Computed values

* Al3PAs2 (Imm2, No. 44), -1.5% uniaxial strain along [010], other dimensions held: PBEsol (remark: doubtful) mean electron mass 0.31 m_e
* 3R-MoS2 (R3m, No. 160): GFN1-xTB (tight binding) (remark: doubtful: it relaxed to a cell whose proportions differ from the given one's by over 8%) lowest optical phonon at the zone centre (negative if imaginary) 239.8 cm⁻¹
* Nb5Ta3N8 (Imm2, No. 44), -1.2% uniaxial strain along [001]: PBE density of states within about 0.4 eV of the Fermi level 0.188 states/eV per atom, energy relative to the unstrained cell 2.552 meV/atom, uniaxial stress, positive in tension -6.301 GPa
* IrSi (F-43m, No. 216), at 12 GPa: PET-OMat-S (machine-learned potential) volume 17.8 Å³/atom; vs experiment: IrSi (Pnma) at ambient pressure: volume = 13.99 Å³/atom (diffraction)